Crystal  Symmetry  Case  Functional  Atomic volume [Å³ per atom]  observed
orthorhombic Ca2NiAuIn4  Amm2, #38  -  MACE-MPA-0 (machine-learned potential)  23.2  -
antiperovskite Sr3NSb  Pm-3m, #221  -2% biaxial strain in the (001) plane  r2SCAN meta-GGA  27.1  -
trigonal MgZn5S3Te3  P3m1, #156  -  DFT (PBEsol)  24.1  -
tetragonal CsNaOsO4  I-4, #82  -  r2SCAN meta-GGA  23.4  -
orthorhombic WRuRhPt  Pmmm, #47  -  SOGGA  14.1  -
tetragonal Ga2CO  P-4m2, #115  -  DFT (PBEsol)  12.1  -
La2YSn  P4/mmm  -  HSE06 hybrid DFT  30.9  -
Ca2AuSb  P4/mmm  -  r2SCAN meta-GGA  26.1  -
VO2F  Imma  -  GAM  12.9  -
AlAs  -  +1.5% biaxial strain in the (001) plane  PET-OMat-S (machine-learned potential)  23.9  unstrained AlAs (F-43m): volume 22.67 Å³/atom (diffraction)
vacancy-ordered double perovskite Cs2PtI6  -  -  r2SCAN meta-GGA  43.0  volume 38.59 Å³/atom (diffraction)
orthorhombic W6PbGe2P3  Cmm2, #35  -  r2SCAN+rVV10  15.6  -
Ta2AsP  Imm2  -  r2SCAN meta-GGA  16.5  -
monoclinic ZnCd2C3N6  C2/m, #12  -  PET-MAD-S 1.6 (machine-learned potential)  12.2  -
NiMn  R-3m  -  MEAM (force field)  11.7  NiMn (P4/mmm): volume 11.89 Å³/atom (diffraction)
hexagonal MgCdZnO3  P63mc, #186  -  r2SCAN+rVV10  13.1  -
open-framework Si (Si24)  Cmcm, #63  +0.8% uniaxial strain along [010]  BEEF-vdW  22.0  unstrained Si (Fd-3m): volume 20.02 Å³/atom (298 K, diffraction)
tetragonal Cu2InGaS4  I-42m, #121  -  r2SCAN+SOC  19.8  -
Hf2Ge  I4/mcm  +0.5% uniaxial strain along [110]  r2SCAN meta-GGA  19.2  -
stannite Cu2HgSnSe4  I-42m  -  DFT-LDA  23.6  volume 24.25 Å³/atom (diffraction)
trigonal BaSrAg2P2  P-3m1, #164  -1.2% biaxial strain in the (0001) plane  r2SCAN meta-GGA  24.3  -
trigonal Ga2AlP3  P3m1, #156  +1% biaxial strain in the (0001) plane  CHGNet 0.3.0 (machine-learned potential)  21.0  -
tetragonal RhAg4  I4/m, #87  -  r2SCAN meta-GGA  16.5  -
Ca2ZnAuN  P4/mmm  -  BLYP  20.3  -